Within r2SCAN+D3(BJ), CH4N2O in Pnma, #62 (at 2 GPa) is found to have a cell volume per atom of 7.2 Å^3/atom.
Within PBEsol, NaAuTe in P63/mmc, #194 is found to have a cell volume per atom of 26.2 Å^3/atom. Measurements on it find a volume of 25.54 Å³/atom (diffraction).
Within r²SCAN, Ti2GeN in R-3m, #166 is found to have a cell volume per atom of 13.0 Å^3/atom.
Within MACE-MPA-0 (machine-learned potential), NpFe2Si2 in I4/mmm, #139 (+4.5% biaxial strain in the (001) plane) is found to have a cell volume per atom of 15.7 Å^3/atom.
Within HSE06, Y2RePt3Si4 in P-4m2 (+1.5% biaxial strain in the (001) plane) is found to have a cell volume per atom of 17.2 Å^3/atom.
SrCd2Cl6 in C2/m was studied in HSE06, where its cell volume per atom equals 29.3 Å^3/atom.
Within PET-OMat-S (machine-learned potential), Al2Ga2N3As in P3m1, #156 (-1.2% uniaxial strain along [0001]) is found to have a cell volume per atom of 13.6 Å^3/atom.
GdMnRuGa2 in I-4m2, #119 was studied in PBEsol, where its cell volume per atom equals 17.1 Å^3/atom.
Within HSEsol, CrPd2Ag in P4/mmm, #123 (at 16 GPa) is found to have a cell volume per atom of 13.8 Å^3/atom.
Au2AlGaSSe3 in P1 was studied in LDA, where its cell volume per atom equals 21.8 Å^3/atom.
HfCoNiSi2 in Cccm, #66 was studied in PBEsol, where its cell volume per atom equals 13.1 Å^3/atom.
Within PBEsol, V2CuGa in Ama2, #40 is found to have a cell volume per atom of 13.0 Å^3/atom.